formula; symmetry; system; method; remark; mean electron effective mass [electron masses]; measured
monoclinic HfSi₅N₈; No. 6; -; LDA; doubtful; 0.98; -
cubic Mg₃CdO₄; No. 221; -; r2SCAN; -; 0.28; -
rhombohedral Sc₂InAl₂N₅; No. 166; -1.2% biaxial strain in the (11-20) plane; PBE; doubtful; 0.42; -
orthorhombic Tl₂Ga₂SeTe₃; No. 65; -; PBE; doubtful; 0.16; -
rhombohedral ScAlO₃; No. 161; -; revPBE; -; 3.20; -
orthorhombic Zn₆SeSTe₄; No. 21; -; MS2; -; 0.12; -
monoclinic HfSi₃O₈; No. 5; on the lattice of GeSi3O8; PBEsol; -; 0.55; -
Pb4S2SeTe; P2/m; -0.5% biaxial strain in the (001) plane; PBE; doubtful: the gap is so narrow that the bands may be inverted; 0.14; -
monoclinic RbK₅Cl₆; No. 12; -; PBE+D3; -; 0.46; -
monoclinic Li₂GaInO₄; No. 12; -; r2SCAN; -; 0.38; -
BiSbS₃; -; 2D sheet; PBE; -; 0.18; -
LaScAl2O6; P-3m1; +1% biaxial strain in the (10-10) plane; PBE; -; 0.41; -
GeSiO4; C2; -1% uniaxial strain along [001]; rSCAN; -; 0.61; -
tetragonal Ba₂ZrPbO₆; No. 123; +1% biaxial strain in the (110) plane, other dimensions held; PBE; -; 0.29; -
Al2AsSb; R3m; +1.6% biaxial strain in the (0001) plane; PBE+D3; -; 0.08; -
diaspore-type HGaO₂; -; +1.5% uniaxial strain along [010]; PBEsol; -; 0.29; -
CdZn3S4; P3m1; -; PBE; -; 0.16; -
rhombohedral NaAuC₂N₂; No. 148; -; PBEsol; -; 0.21; -
trigonal CdZnTe₂; No. 156; +0.8% biaxial strain in the (0001) plane; PBE; -; 0.06; -
NaYF4; R-3m; -; LDA; -; 0.56; -
HfTi3O8; Immm; +2.25% biaxial strain in the (001) plane; AM05; doubtful; 1.03; -
defect chalcopyrite CdGa₂Se₄; -; +4.5% biaxial strain in the (001) plane; r2SCAN; -; 0.16; unstrained CdGa2Se4 (I-4): electron mass = 0.14 m_e (single crystal, 13 K, analysis of measured exciton spectra)
trigonal Ga₃PAs₂; No. 156; on the lattice of Al3PAs2; r2SCAN; -; 0.07; -
monoclinic C₃Si₅; No. 15; -; PBE; -; 0.29; -
orthorhombic Al₅NP₄; No. 44; -1.6% uniaxial strain along [010]; PBE; -; 0.45; -
PtSe₂; -; 2D sheet; PBE; -; 0.28; -
monoclinic Br₂Cl₃F₃; No. 8; +2.25% biaxial strain in the (001) plane, other dimensions held; PBE+D3(BJ); doubtful; 1.74; -
spinel Lu₂CdSe₄; -; +0.5% biaxial strain in the (110) plane; PBEsol; -; 0.13; -
trigonal Zn₂SSe; No. 156; +1% biaxial strain in the (0001) plane, other dimensions held; r2SCAN; -; 0.17; -
hexagonal AlB₂N₃; No. 194; at 1.5 GPa; PBE+D3(BJ); -; 0.62; -
rhombohedral Zn₂SnGeO₆; No. 146; +2.25% biaxial strain in the (0001) plane; PBE; -; 0.17; -
Ba3ZrTi2O9; Pmm2; at 1.5 GPa; r2SCAN+rVV10; -; 0.81; -